Calculated properties

Calculations on tetragonal SnGeAs2 (space group #122) with GGA-PBEsol (remark: without LO-TO splitting) yield a highest-frequency Γ mode without LO–TO splitting of 248 cm-1.

Calculations on orthorhombic K2InGaH4 (space group #38) with GGA-PBEsol (remark: without LO-TO splitting) yield a highest-frequency Γ mode without LO–TO splitting of 1580 cm-1.

In experiments on SrO (Fm-3m), the highest zone-centre phonon is 227 cm⁻¹ (infrared dielectric response). With GGA-PBEsol, we obtain for cubic strontium oxide (space group #221) (remark: without LO-TO splitting) a highest-frequency Γ mode without LO–TO splitting of 114 cm-1.

Calculations on cubic Ti3Rh (space group #221) with r²SCAN (remark: without LO-TO splitting) yield a highest-frequency Γ mode without LO–TO splitting of 300 cm-1.

With rVV10, we obtain for monoclinic NaCdI3 (space group #12) (remark: without LO-TO splitting) a highest-frequency Γ mode without LO–TO splitting of 159 cm-1.

With GFN1-xTB (tight binding), we obtain for monoclinic Ga5P3As2 (space group #8) (remark: without LO-TO splitting) a highest-frequency Γ mode without LO–TO splitting of 326 cm-1.

Experimentally, unstrained NiWO4 (wolframite, monoclinic P2/c) has a highest zone-centre phonon of 890 cm⁻¹ (powder, Raman spectroscopy). With SevenNet-l3i5 (machine-learned potential), we obtain for wolframite nickel tungstate (biaxially strained by -3% in the (100) plane) (remark: not the ground state; without LO-TO splitting) a highest-frequency Γ mode without LO–TO splitting of 853 cm-1.

With PET-OMat-S (machine-learned potential), we obtain for trigonal Ag2HfAs2 (space group #164) (remark: without LO-TO splitting) a highest-frequency Γ mode without LO–TO splitting of 180 cm-1.

Calculations on monoclinic LiO8 (space group #8) (pressure: 1.5 GPa) with HSE (remark: doubtful: it relaxed to a cell whose proportions differ from the given one's by over 8%; without LO-TO splitting) yield a highest-frequency Γ mode without LO–TO splitting of 1625 cm-1.

With GGA-PBEsol, we obtain for tetragonal Ca3LaFe4C4 (space group #107) (remark: without LO-TO splitting) a highest-frequency Γ mode without LO–TO splitting of 628 cm-1.

Calculations on HfRu2B2 (space group I4/mmm) (at 12 GPa) with HSE (remark: without LO-TO splitting) yield a highest-frequency Γ mode without LO–TO splitting of 507 cm-1.

With r²SCAN, we obtain for alpha-rhombohedral boron (biaxially strained by -2.4% in the (0001) plane) (remark: without LO-TO splitting) a highest-frequency Γ mode without LO–TO splitting of 1222 cm-1.